{"formula": "Y2In", "sg": "No. 194", "case": "uniaxially strained by +2.4% along [1-100]", "xc": "HSE06", "wavenumber of the lowest-lying optical phonon at the Brillouin zone centre (negative if imaginary) [cm⁻¹]": 67.77}
{"formula": "ordered CdSn2Se2.5Te0.5", "sg": "No. 156", "case": "keeping the Pb2Sn4Se5Te lattice", "xc": "LDA", "electronic density of states near the Fermi level (within about 0.4 eV) [states/eV per atom]": 0.131}
{"formula": "Ti", "sg": "No. 191", "case": "uniaxially strained by -1.5% along [0001]", "xc": "HSEsol", "electronic density of states near the Fermi level (within about 0.2 eV) [states/eV per atom]": 0.412, "average v_F [10⁵ m/s]": 2.120, "strain energy per atom [meV atom⁻¹]": 3.234, "uniaxial normal stress (compression negative) [GPa]": -4.742}
{"formula": "HfWSn", "sg": "No. 139", "xc": "PET-MAD-S 1.6 (machine-learned potential)", "G_Hill [GPa]": 29.02, "E_Hill [GPa]": 81.03, "stiffness matrix element C11 [GPa]": 126.8, "stiffness matrix element C12 [GPa]": 122.5, "stiffness matrix element C13 [GPa]": 114.5, "stiffness matrix element C33 [GPa]": 267.7}
{"formula": "Mg2PdNi", "sg": "No. 123", "xc": "r2SCAN", "heat of formation [eV per atom]": -0.4}
{"formula": "Ba2CuAgN", "sg": "No. 123", "xc": "HSE06", "volume [Å^3/atom]": 25}
{"formula": "chalcopyrite AgGaS2", "sg": "No. 122", "xc": "MACE-MPA-0 (machine-learned potential)", "volume [Å^3/atom]": 22, "measured": "volume = 21.15 Å³/atom (diffraction)"}
{"formula": "Ruddlesden-Popper Ba2ZrO4", "xc": "r2SCAN", "ρ [g/cm^3]": 6.018, "average nearest-neighbor distance ⟨d_NN⟩ [Å]": 2.257, "a-axis lattice constant [Å]": 4.196, "c [Å]": 13.47, "average of the 6 shortest interatomic distances from the Zr site [Å]": 2.105, "measured": "a = 4.205, c = 13.587 Å (diffraction)"}
{"formula": "TiAg2Al", "sg": "No. 225", "xc": "r2SCAN", "electronic density of states near the Fermi level (within about 0.2 eV) [states/eV per atom]": 0.495, "average v_F [10⁵ m/s]": 4.499}
{"formula": "CsInMo2O8", "sg": "No. 164", "xc": "SevenNet-0 (machine-learned potential)", "wavenumber of the lowest-lying optical phonon at the Brillouin zone centre (negative if imaginary) [cm⁻¹]": -50.63}
{"formula": "AuInTe2", "sg": "No. 160", "xc": "PBEsol", "wavenumber of the lowest-lying optical phonon at the Brillouin zone centre (negative if imaginary) [cm⁻¹]": 23.78}
{"formula": "Pb5Ge4Si3", "sg": "No. 156", "xc": "r2SCAN+SOC", "heat of formation [eV per atom]": 0.3}